Simulation summary

With PET-OMat-S (machine-learned potential), we obtain for SnSi4Ge5 in I-4m2 (remark: without LO-TO splitting) an ω_max(Γ) of 388 cm⁻¹. Calculations on Sr2ZrTiO6 in Fm-3m with GGA-PBE (remark: doubtful: it includes the strain energy of another functional's geometry) yield an E_f of -3.2 eV/atom. Calculations on SnSi5Ge6 in Pm (-0.8% uniaxial strain along [100]) with r²SCAN yield a harmonic average of the effective mass of holes over crystal directions of 0.147 mₑ, a strain energy per atom of 0.690 meV/atom and a uniaxial stress (tension positive) of -1.151 GPa. With GGA-PBE, we obtain for Pd4Ni3 in R-3m (no spin) (remark: doubtful: it includes the strain energy of another functional's geometry) an energy with respect to the ferromagnetically initialized state of 102.9 meV per Ni atom. With GGA-PBEsol, we obtain for Mg2LaTe3F in P-6m2 (+2.4% biaxial strain in the (0001) plane, other dimensions held) a strain energy per atom of 12.74 meV/atom and a ⟨σ∥⟩ (tension positive) of 3.334 GPa. With MS2, we obtain for c-HfO2 a harmonic average of the effective mass of holes over crystal directions of 0.702 mₑ. Calculations on LaLuO3 in P3m1 with PBE+D3(BJ) yield a volume of 15 Å³/atom. Calculations on Ge5Si3 in P3m1 with GGA-PBEsol yield a unit-cell edge length a of 3.943 angstrom, a lattice parameter c of 25.87 angstrom, a crystal density of 4.265 g/cm³, a mean nearest-neighbor separation of 2.407 angstrom, a shortest Ge–neighbor distance in the first coordination shell of 2.395 angstrom and a longest Ge bond length in the first coordination shell of 2.473 angstrom. In experiments on unstrained SiO2 (β-quartz, P6222), a = 5, c = 5.5 Å and the density is 2.533 g/cm³. With GGA-PBE, we obtain for high quartz (SiO2) (biaxial ε∥ = -3%, (10-10) plane) a lattice parameter c of 5.420 angstrom, a crystal density of 2.446 g/cm³, a mean nearest-neighbor separation of 1.611 angstrom, a shortest O–neighbor distance in the first coordination shell of 1.606 angstrom, a longest O bond length in the first coordination shell of 1.616 angstrom and a strain perpendicular to the (10-10) plane of 3.028 %. With GGA-PBEsol, we obtain for InGaSb2 in R-3m a bulk modulus of 60 GPa. With PET-OMat-S+D3(BJ) (machine-learned potential), we obtain for In6Se5S in Cm a volume of 29 Å³/atom. Calculations on In6NP5 in C222 with GFN1-xTB (tight binding) yield a lowest optical-branch frequency at the BZ center (negative for an imaginary mode) of 52.33 cm⁻¹. Calculations on Au2BiSbS4 in Cc with GGA-PBE (remark: doubtful) yield an average electron effective mass of 0.85 mₑ. Measurements on Mo2Se3Te (alloy, P63/mmc) find an optical gap of 1.42 eV (1 layer, photoluminescence peak). Calculations on Mo2Se3Te in P3m1 with PBE+D2 yield a theoretical band gap of 0.6 eV. With GGA-PBEsol, we obtain for CdHgZnSe3 in P3m1 a bulk modulus of 55 GPa. With rigid-ion Morse (force field), we obtain for Sr2TiSnO6 in I4/m (biaxial ε∥ = -2.4%, (001) plane) (remark: doubtful) a strain energy per atom of 12.31 meV/atom and a ⟨σ∥⟩ (tension positive) of -6.541 GPa.